BaSrTeS in R3m by r2SCAN+rVV10 → computed electronic band gap 1.90 eV
Na4Ac3SbS8 in R-3m, #166 by DFT-HSE06 → computed electronic band gap 2.56 eV
Zr2Pt2In in P42/mnm by DFT-r2SCAN → computed electronic band gap 0.00 eV
monoclinic digallium trisulfide by DFT-HSE06 → computed electronic band gap 2.95 eV [lab value: band gap = 2.8 eV]
Na2TcF7 in C2/c by DFT-HSE06 → computed electronic band gap 3.89 eV
BiMgCoO5 in P21/c, #14 by DFT-HSE06 → computed electronic band gap 2.22 eV
TlHP2O7 in P21/c by DFT-HSE06 → computed electronic band gap 3.79 eV
La9Sb16Br3 in P63/m, #176 by r2SCAN+rVV10 → computed electronic band gap 0.25 eV
LiTlTmCl5 in C2/c by r2SCAN+rVV10 (remark: 4f levels left out) → computed electronic band gap 4.62 eV
Cs2GeW3O12 in C2 by DFT-r2SCAN → computed electronic band gap 3.16 eV
Rb2LiMnCl5 in Cmc21, #36 by r2SCAN+U+rVV10 → computed electronic band gap 4.53 eV
Ru(CO)6(BF4)2 in I4/m, #87 by DFT-HSE06 → computed electronic band gap 7.17 eV
RbCoOs2O8 in C2/m, #12 by r2SCAN+U → computed electronic band gap 0.00 eV
BaSr2CoF8 in P2/m, #10 by r2SCAN+U → computed electronic band gap 4.47 eV
Sr4CaYCu4Ga2O14 in C2, #5 by DFT-HSE06 → computed electronic band gap 0.00 eV
TiV2Ru in F-43m by DFT-r2SCAN → computed electronic band gap 0.00 eV
Li4Np3S8 in R-3m, #166 by DFT-r2SCAN → computed electronic band gap 1.15 eV
PrNdPm2N4 in P2/m, #10 by DFT-HSE06 (remark: 4f levels left out) → computed electronic band gap 0.58 eV
Cs3MnH6 in Fm-3m by DFT-r2SCAN → computed electronic band gap 0.00 eV
KCdGeP2 in P-1, #2 by DFT-HSE06 → computed electronic band gap 1.61 eV
KCrSnO4 in Pm, #6 by DFT-HSE06 → computed electronic band gap 4.23 eV
Ni2O(SO4) in C2/m, #12 by DFT-HSE06 → computed electronic band gap 3.99 eV
protactinium(V) oxybromide (PaOBr3) in C2/m, #12 by DFT-HSE06 → computed electronic band gap 3.13 eV
barium calcium tungsten oxide (Ba2CaWO6) in C2/m, #12 by DFT-HSE06 → computed electronic band gap 4.35 eV [lab value: Ba2CaWO6 (I4/m): optical gap = 3.6 eV (at room temperature, from the onset of optical absorption)]